Simulation summary

* tetragonal Pt7Hf (I4/mmm, no. 139): DFT (r2SCAN) atomic volume 16 Å3/atom
* Pd3Bi2Se2 (C2/m), -1.5% uniaxial strain along [001]: vdW-DF atomic volume 24 Å3/atom
* hexagonal ZrHfSiP (P-6m2, no. 187): TM atomic volume 19 Å3/atom
* monoclinic V2MnTe4 (Cm, no. 8): DFT-PBEsol atomic volume 21 Å3/atom
* rock-salt indium(III) nitride, (001) biaxial strain, ε = -2.4%: GFN1-xTB (tight binding) atomic volume 14 Å3/atom [measured: unstrained InN (P63mc): volume 15.39 Å³/atom (diffraction)]
* trigonal ordered Ti0.25Zr0.75SSe (P3m1, no. 156): rev-vdW-DF2 atomic volume 23 Å3/atom
* orthorhombic GaPbBO4 (Pnma, no. 62): MACE-MPA-0 (machine-learned potential) atomic volume 13 Å3/atom [measured: volume 12.14 Å³/atom (299 K, diffraction)]
* Ti2NbCu12 (I4/m): DFT (r2SCAN) atomic volume 12 Å3/atom